Simulation summary

formula; space group; system; experimental value; method; remark; computed energy band gap [eV]
trigonal CuScS2; P3m1; -; band gap = 1.8 eV (optical absorption); GW (G0W0 from r2SCAN); -; 2.0
orthorhombic LaRh2O5; Pnma; -; -; HSE; -; 0.6
CaTiN2; Pmmn; -; -; GW (G0W0 from r2SCAN); -; 1.8
monoclinic CsZnFe2Cl8; C2/m; -; -; HSE; -; 0.4
tetragonal ThOTe; P4/nmm; at the r2SCAN geometry; optical gap = 1.45 eV (at an unstated temperature, by optical absorption, on a single crystal); G0W0 from r2SCAN; it relaxed far from the starting structure; 1.8
trigonal PbB2O3F2; P31m; -; -; GW (G0W0 from r2SCAN); -; 8.2
rhombohedral Rb4NaNp3S8; R-3m; -; -; HSE; -; 0.9
cubic CaGaF6; Fm-3m; -; -; HSE; -; 0.6
chalcopyrite CuAlSe2; -; at the r2SCAN geometry; band gap = 2.67 eV (295 K); G0W0 from r2SCAN; -; 2.4
orthorhombic RbCuZrS3; Cmcm; at the r2SCAN geometry; band gap = 1.44 eV (diffuse reflectance); G0W0 from PBE; -; 1.7
trigonal Cs3Ag2LaF9; P-3m1; -; -; HSE; -; 0.4
rhombohedral La6IO12; R-3; -; -; r²SCAN; -; 0.5